Simulation summary

Crystal	Symmetry	Case	lab value	Method	Remark	Result
coesite (SiO2)	C2/c	+1.2% biaxial strain in the (100) plane	unstrained SiO2 (rutile (stishovite), P42/mnm): highest zone-centre phonon 967 cm⁻¹ (Raman scattering)	DFT-r2SCAN	without LO-TO splitting	ω<sub>max</sub>(Γ) 1201 cm-1
molybdenum boride (Mo<sub>2</sub>B<sub>3</sub>)	No. 44	-	-	MS0	-	electronic DOS in a window of about ±0.2 eV centered on the Fermi energy 0.319 states/eV per atom